| compound | space group | case | functional | remark | result | expt. |
|---|---|---|---|---|---|---|
| NaLuO2 | P63/mmc | +1% uniaxial strain along [1-100] | DFT (PBEsol) | - | volume 13.2 Å³/atom | - |
| AuGeAs2 | C2/m, no. 12 | - | HSE06 hybrid DFT | - | volume 20.2 Å³/atom | - |
| In3Ga2Al2As7 | I-4m2, no. 119 | - | DFT-LDA | - | volume 24.5 Å³/atom | - |
| In2Ga2PAs3 | Pmm2, no. 25 | - | PBEsol+D3(BJ) | - | calculated smallest direct gap 0.204 eV | - |
| CdGa4P4Se | R3m, no. 160 | uniaxial [0001] strain of -0.5% | HSE06 hybrid DFT | - | calculated smallest direct gap 2.155 eV | - |
| NaRb2TlI6 | R-3, no. 148 | - | DD-PBE0 | - | calculated smallest direct gap 1.705 eV | - |
| PbSnSSe | P2/m, no. 10 | - | r²SCAN+rVV10+SOC | doubtful: the gap is so narrow that the bands may be crossed or inverted | calculated smallest direct gap 0.154 eV | - |
| lithium peroxide | P-62m, no. 189 | pressure: 9 GPa | PET-OMat-S (machine-learned potential) | - | volume 7.6 Å³/atom | LiO (P63/mmc) at ambient pressure: volume = 8.37 Å³/atom (diffraction) |